Computed values

Compound, Space group, System, observed, Functional, Remark, Result
hexagonal CuGe, "P63/mmc, no. 194", "(10-10) facet, 13.1 Å thick layer", -, HSE06, -, calculated band gap Eg 0.0 eV
InGa7Sb8, Pmm2, "neutral Sb vacancy (site 2 of 6), 32-atom cell, from the pure elements", -, HSE06, doubtful: it includes the strain energy of another functional's geometry, formation enthalpy 2.8 eV
CeSeF, P4/nmm, -, -, TM, -, calculated band gap Eg 0.0 eV
CrAs2, Cmc21, "(010) surface, 17.0 Å film", -, PET-OMat-S (machine-learned potential), -, γ_surf 0.7 J/m2
rhombohedral TiNb2Ru4Al, "R-3m, no. 166", "Pb_Al defect, 1 of 4 replaced", -, N12, -, DOS within ~0.4 eV of EF 0.778 states/eV per atom
Ta2Se, -, "V_Ta^{0} defect (13-fold site) in a sheet, 54 atoms/cell", -, optB88-vdW, doubtful, WF 4.1 eV
monoclinic GeSi2, "P21/m, no. 11", "(100) facet, 11.0 Å layer with hydrogen surface passivation", -, rev-vdW-DF2, doubtful: it includes the strain energy of another functional's geometry, E_surf with the bulk solid and H2 molecules as reference states 0.850 J/m2
baddeleyite (zirconia), -, "Gd_Zr defect, 1 of 8 replaced", undoped ZrO2 (P21/c): band gap = 5.5 eV, DD-RSH-CAM, -, calculated widest band gap in the vicinity of the Fermi level 4.374 eV; calculated gap between the highest occupied and lowest unoccupied levels 1.623 eV; total spin moment ms of the cell 6 Bohr magnetons; largest local magnetic moment (spin contribution) 6.964 Bohr magnetons